- LaY3Ag4O4 (I4mm), (100) plane strained biaxially by +2%: AM05 electronic density of states near the Fermi level (within about 0.4 eV) 0.255 states/eV per atom
- K2MnCl4Br2 (I4/mmm): WC me* 0.66 m_e
- ScSi2 (Cmcm): GAM (remark: doubtful: it relaxed to a cell whose proportions differ from the given one's by over 8%) formation enthalpy -0.69 eV atom⁻¹
- Ag2S3 (R-3m), at a pressure of 5 GPa: r2SCAN+D4 average volume per atom 16.8 A^3/atom
- orthorhombic antiperovskite Ba3GeO, shear strain of +3.6% between the [001] and [100] directions: HSE06 computed direct gap Eg,dir 0.640 eV; vs experiment: Ba3GeO (Pnma): optical gap 0.58 eV (at an unstated temperature, by diffuse reflectance, on a polycrystal)
- Ga2Al4AsBi5 (P3m1), (11-20) plane strained biaxially by +2%: PBEsol average volume per atom 31.0 A^3/atom
- Fe4SnC2Se (P-6m2): SevenNet-0 (machine-learned potential) average volume per atom 12.0 A^3/atom
- C2H3P (Cmc21), at a pressure of 1.5 GPa: vdW-DF3-opt2 lowest zone-center optical phonon frequency (negative if imaginary) 93.79 cm^-1